First-principles data

We ran DFT-LDA on a sheet of CaOBr [C2/m] (3 layers) and found that its theoretical electronic band gap is 2.81 eV.

When the (010) facet of Tl$_{2}$Cu$_{2}$HfSe$_{4}$ [C2/m] (5.8 Å film) is calculated with DFT (PBEsol), the electron affinity χ is 3.84 eV.

We ran r²SCAN+rVV10 on Cr substituting for Ta in 1T-TaS2 [P-3m1] (1 in 9) and found that its unit cell dimension a is 3.374 Å, its unit-cell edge length c is 5.934 Å, its mean dopant–neighbour distance over the 6 closest atoms is 2.408 Å and its relative variation of the volume per atom is 0.235 %.

We ran HSE06+D3(BJ) on Nb$_{2}$WSeS$_{5}$ [Cm] and found that its theoretical electronic band gap is 0.00 eV.

We ran DFT-LDA on Ge$_{2}$SSe [Cm] and found that its theoretical largest spacing between adjacent energy levels near the Fermi level is 0.277 eV and its theoretical E$_{gap}$ (HOMO-LUMO) is 0.277 eV. Measurements on Ge2SSe (alloy, Pnma) find a band gap of 1.38 eV (polarised absorption and photoreflectance).

We ran HSE06 hybrid DFT on the (001) facet of Na$_{3}$ScF$_{6}$ [P2$_{1}$/c] (12.2 Å film) and found that its mean nearest-neighbor separation is 2.080 Å, its film thickness t from the outermost nuclear positions is 11.96 Å and its shortest interatomic distance is 1.970 Å.

We ran r2SCAN meta-GGA on the (110) surface of LaAgZn2 [Fm-3m] (9.7 Å film) and found that its WF is 3.50 eV.

When a sheet of Tl$_{2}$O [R-3m] (1 layer) is calculated with rev-vdW-DF2, the electron band mass is 0.14 m₀.